Formula; Space group; Theory; Result; measured
calcium titanium nitride CaTi2N3; No. 164; DFT-r2SCAN; volume 10.8 Å³/atom; -
LiCu2Si; Fm-3m; DFT-PBE; spin polarisation of the current, negative for the minority spin 0.0 %; -
intermetallic NaMg3In2; No. 123; DFT-r2SCAN; energy of formation -0.12 eV/atom; -
radium actinium tantalum oxide Ra2AcTaO6; No. 12; DFT-r2SCAN; volume 17.4 Å³/atom; -
silver chromium selenide AgCrSe2; No. 160; DFT-r2SCAN; "hole mass in the heaviest direction 1.21 mₑ; holes' distance to the next band at their edge 0.00 eV; electrons' least distance to the next band, among the states near their edge 0.81 eV; holes' least distance to the next band, among the states near their edge 0.00 eV"; -
lithium copper bromide LiCu2Br3; No. 44; DFT-r2SCAN; "Fröhlich coupling α of the electrons 1.04; binding of the electrons' large polaron 27.8 meV; Fröhlich coupling α of the holes 2.47; binding of the holes' large polaron 67.7 meV; mean energy of the longitudinal polar phonons 26 meV; electronic permittivity behind the polarons 3.97"; -
RaPd2As2; P4/mmm; DFT-r2SCAN; "density 8.38 g/cm³; energy above competing phases -27 meV/atom; cohesive energy 3.87 eV/atom; states at Fermi level 0.23 per eV per atom"; -
intermetallic La2Cd17; No. 166; a learned potential, at 300 K with vibrations, on a structure that the potential relaxed and DFT didn't; volume at 300 K with vibrations by a learned potential 22.56 Å³ per atom; La2Cd17 (P63/mmc): volume = 22.81 Å³/atom (diffraction)